First-principles data

G₀W₀@r2SCAN, before the exciton run on BaSn3O4 (P-62c) finished: one-shot GW bandgap before subtracting the exciton binding energy = 3.11 eV
r2SCAN+D4 run on TaMoSe2S2 (P-6m2) finished: average volume per atom = 20.5 Å3/atom
DFT (r2SCAN) run on L12 hafnium trialuminide (Pm-3m) finished: density ρ = 6.43 g/cm^3, energy relative to competing phases = 30 meV atom⁻¹, cohesive energy of the solid = 4.69 eV atom⁻¹, N(E_F) = 0.41 per eV per atom [experiment: HfAl3 (I4/mmm): density = 6.31 g/cm³ (X-ray)]
r2SCAN+rVV10 run on InSbS4 (P2/m) finished: average volume per atom = 23.0 Å3/atom
r2SCAN+rVV10 run on KLiO (I4/mmm) finished: bulk modulus = 32 GPa
HSE06+D3 run on stannous oxide (Cmce) finished: average volume per atom = 16.8 Å3/atom [experiment: SnO (P4/nmm): volume = 18.13 Å³/atom (296 K, diffraction)]
the study of adsorption in BEEF-vdW (on RPBE's structures) run on HfAl2Ge(112) surface (I4/mmm) finished: BEEF-vdW error estimate for E_ads(O) = 0.40 eV
DFT (r2SCAN) run on Cu3IO4 (Fm-3m) finished: magnetization M = 0.00 μB per atom